First-principles data

We ran MACE-MPA-0 (machine-learned potential) on NiCO3 [R-3c] (-1% uniaxial strain along [1-100]) (remark: not the ground state) and found that its strain energy Es is 0.611 meV/atom and its tension-positive uniaxial stress is -2.134 GPa. When Sr2SnGeP4 [I-4] is calculated with r2SCAN meta-GGA, the computed VBM–CBM gap is 1.14 eV. We ran SevenNet-l3i5 (machine-learned potential) on Hf4ZrSnN8 [Amm2] (+1.2% uniaxial strain along [010]) and found that its cell volume per atom is 12.3 Å3/atom. When MgSn2HgSe4 [P2/m] is calculated with DFT (PBEsol), the formation energy from the elements is -0.53 eV/atom. When UNi4Al intermetallic [F-43m] (+3% biaxial strain in the (001) plane, other dimensions held) is calculated with r2SCAN meta-GGA, the avg. NN distance rNN is 2.559 angstrom, the minimum distance from Al to its nearest neighbors is 2.835 angstrom and the maximum first-shell bond length around aluminum is 3.011 angstrom. We ran r2SCAN meta-GGA on MoNi3 [Pmmn] (-1.2% biaxial strain in the (010) plane) and found that its maximum first-shell bond length around nickel is 2.549 angstrom and its lattice strain Δd/d0 of the (010) planes is 0.975 %. We ran DFT (PBEsol) on V9W4 intermetallic [R-3m] and found that its wavenumber of the lowest-lying optical phonon at the Brillouin zone centre (negative if imaginary) is 76.18 cm-1. We ran DD-PBE0 on BaHSeI [P6_3mc] and found that its computed Eg^dir is 5.328 eV. When C2I4O2Pt2 [C2/c] is calculated with r2SCAN meta-GGA (remark: doubtful), the direction-averaged hole mass mh (harmonic mean) is 1.897 m0. We ran DFT-LDA on tantalum chromium aluminum carbide (Ta2Cr2AlC3) [P6_3/mmc] (+1% biaxial strain in the (0001) plane) and found that its computed VBM–CBM gap is 0.00 eV. When Sc2ZrPd intermetallic [P4/mmm] (-0.5% biaxial strain in the (001) plane) is calculated with PET-OMAD-S (machine-learned potential), the strain energy Es is 0.149 meV/atom and the mean in-plane stress (negative in compression) is -0.214 GPa. We ran r2SCAN meta-GGA on rock-salt MgS [Fm-3m] and found that its energy relative to zinc blende is -31.45 meV/atom. We ran r2SCAN meta-GGA on LiAg2InCl6 [R3] and found that its electron effective mass is 0.44 m0. When Hf3Zr3FeBi2 intermetallic [P-62m] is calculated with DFT (PBEsol), the cell volume per atom is 21.1 Å3/atom. We ran SOGGA on Mn2CoNi3 intermetallic [Cmmm] and found that its cell volume per atom is 10.7 Å3/atom. We ran DFT (PBEsol) on beryllia [P4_2/mnm] (-3% uniaxial strain along [100], other dimensions held) and found that its electron effective mass is 0.60 m0. When Rh3Ni3Ru2Al8 intermetallic [P4/mmm] (P4/mmm order with 67% unlike pairs) is calculated with DFT (PBEsol), the formation energy from the elements is -0.83 eV/atom. We ran r2SCAN+rVV10 on V2MoS4Se2 [P-6m2] (on the lattice of W2MoS4Se2) and found that its max. atomic spin moment ms is 1.040 Bohr magnetons. When In3Al4AsP6 [R3m] is calculated with PET-OMAD-S (machine-learned potential) (remark: without LO-TO splitting), the highest Γ-point phonon frequency is 447 cm-1. We ran DFT (PBEsol) on AgCuAuI2Br2 [Ama2] and found that its formation energy from the elements is -0.27 eV/atom. When Ca2Pd2InSn3 [Cm] is calculated with DFT-LDA, the computed VBM–CBM gap is 0.00 eV. We ran DFT (PBEsol) on TaCo3 intermetallic [R-3m] and found that its cell volume per atom is 11.5 Å3/atom. Experimentally, it has a volume of 12.21 Å³/atom (diffraction). When Cu2MgSnS2Se2 [C2] is calculated with M06-HF, the computed Eg^dir is 6.565 eV. We ran DFT (PBEsol) on Ta5Rh intermetallic [Cmmm] (+3% uniaxial strain along [100], other dimensions held) and found that its strain energy Es is 13.40 meV/atom and its tension-positive uniaxial stress is 8.459 GPa. We ran DFT (PBEsol) on Sn3Sb2Se3Te3 [C2/m] and found that its computed VBM–CBM gap is 0.00 eV. When Ca2OPo [P4/nmm] is calculated with DFT (PBEsol), the cell volume per atom is 23.3 Å3/atom. We ran HSE06+D3(BJ) on C12Cl8N4S2 [C2/m] and found that its computed Eg^dir is 1.040 eV. We ran SevenNet-0 (machine-learned potential) on Al6S2OSe6 [Imm2] and found that its cell volume per atom is 24.4 Å3/atom. We ran DFT (PBEsol) on scandium indium yttrium antimonide (Sc2In3YSb6) [P3m1] and found that its formation energy from the elements is -0.41 eV/atom. When strontium vanadium nitride (Sr3VN3) [Cmcm] is calculated with vdW-DF2 (remark: doubtful), the direction-averaged hole mass mh (harmonic mean) is 1.969 m0. We ran r2SCAN meta-GGA on IrPtCu3Al5 intermetallic [P4mm] and found that its cell volume per atom is 13.3 Å3/atom. When ZrNi3Ge2Si2 [Pm] (+5.4% shear strain between [010] and [100]) is calculated with HSE06 hybrid DFT, the density of states within about 0.2 eV of the Fermi energy is 0.255 states/eV per atom, the strain energy Es is 8.108 meV/atom and the tangential stress is 3.345 GPa.